DFT results

Q: What does band alignment in G0W0 (on r2SCAN's bands) give for the (111) surface of CaTb2Se4 (P2/m) (remark: 4f levels left out)?
A: The G0W0 ionization potential of the most stable surface is 6.24 eV and the depth of the G0W0 quasiparticle conduction band edge below the vacuum level is 3.69 eV.

Q: What does band alignment in G0W0 (on r2SCAN's bands) give for the (001) surface of RbBa2Ta3O10 (P4/mmm)?
A: The G0W0 ionization potential of the most stable surface is 6.34 eV and the depth of the G0W0 quasiparticle conduction band edge below the vacuum level is 2.41 eV.

Task: estimate the band alignment in G0W0 (on r2SCAN's bands) result for MoBa$_{2}$O$_{5}$(001) surface (Pnma, No. 62) (remark: about 0.9 eV more on a face of like energy).
Answer: G0W0 ionization potential of the most stable surface 4.82 eV and G0W0 electron affinity of the most stable surface 0.97 eV

Q: What does band alignment in G0W0 (on r2SCAN's bands) give for Pr$_{3}$Si$_{6}$N$_{11}$(111) surface (P4bm, No. 100) (remark: from the mean of two faces 1.3 eV apart; 4f levels left out)?
A: The G0W0 ionization potential of the most stable surface is 6.12 eV and the depth of the G0W0 quasiparticle conduction band edge below the vacuum level is 1.43 eV.

Task: estimate the band alignment in G0W0 (on r2SCAN's bands) result for Al$_{3}$Ca$_{3}$N$_{5}$(10$\bar{1}$) surface (P$\bar{1}$, No. 2) (remark: about 0.5 eV more on a face of like energy).
Answer: G0W0 ionization potential of the most stable surface 4.27 eV and depth of the G0W0 quasiparticle conduction band edge below the vacuum level -0.08 eV

Task: estimate the band alignment in G0W0 (on r2SCAN's bands) result for the (010) surface of KNb4Sb5O18 (Cm).
Answer: G0W0 ionization potential of the most stable surface 8.35 eV and depth of the G0W0 quasiparticle conduction band edge below the vacuum level 4.17 eV

Q: What does band alignment in G0W0 (on r2SCAN's bands) give for the (20-1) surface of monoclinic GaTe (C2/m)?
A: The G0W0 ionization potential of the most stable surface is 5.61 eV and the depth of the G0W0 quasiparticle conduction band edge below the vacuum level is 3.68 eV.
Experiment gives GaTe (C2/m) an ionisation energy of 4.95 eV.

Q: What does band alignment in G0W0 (on r2SCAN's bands) give for GaSiO$_{3}$(001) surface (P4$_{3}$2$_{1}$2, No. 96)?
A: The G0W0 ionization potential of the most stable surface is 7.56 eV and the G0W0 electron affinity of the most stable surface is 1.61 eV.

Task: estimate the G0W0 from r2SCAN, with the vacuum from r2SCAN result for the (10-11) surface of Ba2Zn(PO4)2 (P-3m1) (remark: the crystal distorts in a learned potential).
Answer: G0W0 ionization potential of the most stable surface 7.18 eV and G0W0 electron affinity of the most stable surface -0.35 eV

Task: estimate the band alignment in G0W0 (on r2SCAN's bands) result for PdK$_{2}$CsF$_{5}$(100) surface (P4/mbm, No. 127) (remark: about 1.0 eV more on a face of like energy).
Answer: G0W0 ionization potential of the most stable surface 7.59 eV and depth of the G0W0 quasiparticle conduction band edge below the vacuum level 1.16 eV

Q: What does band alignment in G0W0 (on r2SCAN's bands) give for Ca$_{2}$MgC$_{3}$O$_{9}$(10$\bar{1}$0) surface (P31c, No. 159)?
A: The G0W0 ionization potential of the most stable surface is 8.22 eV and the G0W0 electron affinity of the most stable surface is -0.33 eV.

Q: What does G0W0 from r2SCAN, with the vacuum from r2SCAN give for ordered In$_{1.5}$Al$_{0.5}$O$_{3}$(111) surface (Ia$\bar{3}$, No. 206)?
A: The G0W0 ionization potential of the most stable surface is 7.93 eV and the G0W0 electron affinity of the most stable surface is 4.36 eV.

Task: estimate the band alignment in G0W0 (on r2SCAN's bands) result for the (10-11) surface of BaCa2I6 (P-31m).
Answer: G0W0 ionization potential of the most stable surface 8.27 eV and G0W0 electron affinity of the most stable surface 1.98 eV

Task: estimate the band alignment in G0W0 (on r2SCAN's bands) result for α-Ga$_{2}$O$_{3}$(0001) surface (R$\bar{3}$c, No. 167).
Answer: G0W0 ionization potential of the most stable surface 8.40 eV and G0W0 electron affinity of the most stable surface 3.09 eV
Experiment gives Ga2O3 (C2/m) an electron affinity of 4 eV.

Q: What does band alignment in G0W0 (on r2SCAN's bands) give for CdBeSi$_{2}$P$_{4}$(100) surface (I$\bar{4}$, No. 82)?
A: The G0W0 ionization potential of the most stable surface is 6.27 eV and the depth of the G0W0 quasiparticle conduction band edge below the vacuum level is 4.03 eV.

Q: What does band alignment in G0W0 (on r2SCAN's bands) give for tetragonal perovskite SnSrO$_{3}$(001) surface (remark: from the mean of two faces 1.5 eV apart; about 1.7 eV more on a face of like energy; the crystal distorts in a learned potential)?
A: The G0W0 ionization potential of the most stable surface is 6.59 eV and the depth of the G0W0 quasiparticle conduction band edge below the vacuum level is 2.41 eV.
Experiment gives SnSrO3 (Pnma) an ionisation energy of 8.024 eV (film, 11 nm, in situ UPS).